DFT results

According to r²SCAN+rVV10, Cs2SiTe4 (space group C2/m) has a net magnetic moment μ of 0.00 Bohr magnetons per atom.

At the DFT (r2SCAN) level, La$_{7}$Li$_{4}$Sb$_{5}$O$_{24}$ (space group R3) shows a net magnetic moment μ of 0.00 Bohr magnetons per atom.

At the hybrid DFT (HSE06) level, ScCuTe$_{2}$ (space group P3m1) shows a net magnetic moment μ of 0.00 Bohr magnetons per atom.

At the DFT (r2SCAN) level, CdMg$_{5}$Te$_{2}$O$_{12}$ (space group P3$_{1}$) shows a net magnetic moment μ of 0.00 Bohr magnetons per atom.

At the r²SCAN+rVV10 level, CsTlBr2 (space group Amm2) shows a net magnetic moment μ of 0.00 Bohr magnetons per atom.

According to DFT (r2SCAN), La$_{2}$Si$_{6}$O$_{15}$ (space group P6$_{3}$/m) has a net magnetic moment μ of 0.00 Bohr magnetons per atom.

At the DFT (r2SCAN) level, SnMo$_{2}$Ti (space group P4$_{2}$/mmc) shows a net magnetic moment μ of 0.00 Bohr magnetons per atom.

At the DFT-PBE level, Ga$_{3}$Er (space group Pm-3m) (remark: 4f moments left out) shows a net magnetic moment μ of 0.00 Bohr magnetons per atom.

At the DFT (r2SCAN) level, GaCsSiTe$_{4}$ (space group I-4) shows a net magnetic moment μ of 0.00 Bohr magnetons per atom.

According to DFT-PBEsol, Pb$_{2}$RbCl$_{5}$ (space group I4/mcm) has a net magnetic moment μ of 0.00 Bohr magnetons per atom.

At the DFT (r2SCAN) level, MgTi$_{2}$O$_{10}$P$_{2}$ (space group P-1) shows a net magnetic moment μ of 0.00 Bohr magnetons per atom.

At the DFT (r2SCAN) level, Sc2ZrSb2Te (space group P63/mmc) shows a net magnetic moment μ of 0.00 Bohr magnetons per atom.

At the r²SCAN+rVV10 level, AlB2-type CaB$_{2}$ shows a net magnetic moment μ of 0.00 Bohr magnetons per atom.

At the DFT (r2SCAN) level, MnFeAl2 (space group P4/mmm) shows a net magnetic moment μ of 0.18 Bohr magnetons per atom. Experimentally, MnFeAl2 (alloy, Pm-3m) has a saturation moment per atom of 0.4725 μB (5 K, vibrating sample magnetometry).

According to DFT (r2SCAN), PtMg$_{2}$ (space group P4/mmm) has a net magnetic moment μ of 0.00 Bohr magnetons per atom.

At the r²SCAN+rVV10 level, AgLaSb$_{2}$ (space group Imm2) shows a net magnetic moment μ of 0.00 Bohr magnetons per atom.